Calculated properties

Calculations on TiFe6Ga [No. 65] with DFT-r2SCAN yield a colour CIELAB (L*) of 77, a colour CIELAB (a*) of 0.00, a colour CIELAB (b*) of 1 and a colour CIELAB (C*) of 1. Calculations on LiCr2VO6 [No. 146] with r2SCAN+U yield a site moments (V) of 0.24 μB. With r2SCAN+U, we obtain for Ba2SmMoO6 [No. 2] an electron mass (at 2° from [111]) of 0.67 m_e and an electron mass (at 4° from c) of 0.68 m_e. With DFT-HSE06, we obtain for LiBa2GaS4 [No. 11] a calculated band gap of 3.06 eV. Measurements on LiBa2GaS4 (P21/m) find a band gap of 3.54 eV (diffuse reflectance). With r2SCAN+U, we obtain for MgMn4Ta4Nb4O24 [No. 1] an elastic constant (C44) of 44.2 GPa, an elastic constant (C55) of 69.0 GPa, an elastic constant (C66) of 75.6 GPa, an elastic constant (C14) of 1.2 GPa, an elastic constant (C15) of 0.9 GPa and an elastic constant (C16) of -5.4 GPa. With DFT-r2SCAN, we obtain for LaNi3P2 [C2/m] an electrons per atom (filled shells, P 3p) of 3.8 and a band centre from the Fermi level (filled shells, P 3p) of -4.64 eV. Calculations on BiPd2F8 [No. 12] with r2SCAN+rVV10 yield a largest spin moment within a sphere of 0.30 μB. Calculations on Y2RuZn [P4/mmm] with DFT-r2SCAN yield a mean Bader charge (Y) of 1.50 e, a mean Bader charge (Ru) of -1.85 e and a mean Bader charge (Zn) of -1.16 e.